Compound & Space group & Case & Functional & Remark & Result & expt. \\
\hline
MoWO$_6$ & P4/n & - & PBE0@PBE & - & calculated bandgap 3.02 eV & - \\
ZrHfO$_4$ & Pc & - & GGA-PBE & - & mean atomic volume 11.4 Å3/atom & - \\
Mg2GaAl3O8 & Cm & +1.2% uniaxial strain along [010] & MACE-MPA-0+D3(BJ) (machine-learned potential) & - & total energy per atom referenced to zero strain 0.595 meV/atom; stress along the uniaxial loading direction (positive for tension) 1.544 GPa & - \\
ReO$_3$ & P6$_3$22 & - & MACE-MPA-0 (machine-learned potential) & - & mean atomic volume 12.0 Å3/atom & ReO3 (Pm-3m): volume 13.02 Å³/atom (diffraction) \\
Pb$_6$SSe$_2$Te$_3$ & C2/m & - & rev-vdW-DF2 & - & calculated bandgap 0.38 eV & - \\
NaAgBr2 & P3m1 & - & PET-MAD-S 1.6 (machine-learned potential) & - & bulk modulus B$_0$ 31 GPa & - \\
NbAlPb$_2$O$_6$ & Amm2 & - & GGA-PBEsol & doubtful & effective mass of electrons 0.83 m₀ & - \\
PbTlI$_3$ & Pm$\bar{3}$m & - & GGA-PBEsol & without LO-TO splitting & highest-frequency Γ mode without LO–TO splitting 102 1/cm & - \\
stishovite (SiO$_2$) & P4$_2$/mnm & ε = +2.4% along [110], all other strain components zero & GGA-PBEsol & - & total energy per atom referenced to zero strain 8.043 meV/atom; stress along the uniaxial loading direction (positive for tension) 13.09 GPa & - \\
ice VIII (H2O) & I41/amd & - & HSE06@PBE & - & calculated bandgap 7.28 eV & H2O (ice, P63/mmc): optical gap 7.4 eV (ultraviolet absorption edge) \\
SnO$_2$ & P6$_2$22 & - & GGA-PBE & without LO-TO splitting & highest-frequency Γ mode without LO–TO splitting 853 1/cm & SnO2 (rutile, P42/mnm): highest zone-centre phonon 782 cm⁻¹ (single crystal, B2g) \\
MoTaC$_2$ & P4/mmm & ε = +2% along [110], all other strain components zero & GGA-PBE & - & ⟨d$_{NN}$⟩ 2.212 Å; shortest bond length from Ta to its first coordination sphere 2.212 Å; longest Ta–X distance (X = first-shell neighbor) 2.256 Å & - \\
Al$_5$Rh$_4$Ru & P4/m & - & GGA-PBE & - & electronic density of states near the Fermi level (within about 0.2 eV) 0.158 states/eV per atom & - \\
AlV$_4$C$_3$ MAX phase & - & - & GGA-PBE & - & maximum atom-resolved spin moment 0.000 μ_B & - \\
TaY$_3$O$_7$ & Cmcm & - & GGA-PBE & doubtful: it includes the strain energy of another functional's geometry & E$_f$ -3.41 eV/atom & - \\
Cu$_3$KO$_2$ & R$\bar{3}$m & 2.5 GPa & GGA-PBEsol & doubtful & effective mass of electrons 1.38 m₀ & - \\
ZnZr$_2$ & I4/mmm & - & PET-MAD-S 1.6 (machine-learned potential) & - & VRH shear modulus G 32.35 GPa; polycrystalline Young's modulus (Hill) 86.82 GPa; c$_{11}$ 123.1 GPa; c$_{12}$ 61.12 GPa; c$_{13}$ 87.72 GPa; c$_{33}$ 108.2 GPa & - \\
α-Ga4GeO8 & C2/m & - & HSE06@PBE & - & calculated bandgap 4.08 eV & - \\
ZnCl$_2$ & R$\bar{3}$m & - & PBE+D3(BJ) & without LO-TO splitting & highest-frequency Γ mode without LO–TO splitting 253 1/cm & - \\
HfTaGeO6 & Imm2 & at 10 GPa & LAK & - & calculated bandgap 0.00 eV & - \\
Ti2Te3S & - & sheet, +3% biaxial strain in its plane & GGA-PBEsol & doubtful & electronic density of states near the Fermi level (within about 0.2 eV) 0.515 states/eV per atom & - \\
NbBiK$_2$O$_6$ & Pmm2 & - & GGA-PBEsol & without LO-TO splitting & highest-frequency Γ mode without LO–TO splitting 684 1/cm & - \\
Ba2ZrTiO6 & P4mm & - & PBEsol+U & doubtful & effective mass of electrons 0.76 m₀ & - \\
Te & Cmmm & - & PBE+D3(BJ) & - & mean atomic volume 31.8 Å3/atom & Te (P3121): volume 34.00 Å³/atom (diffraction) \\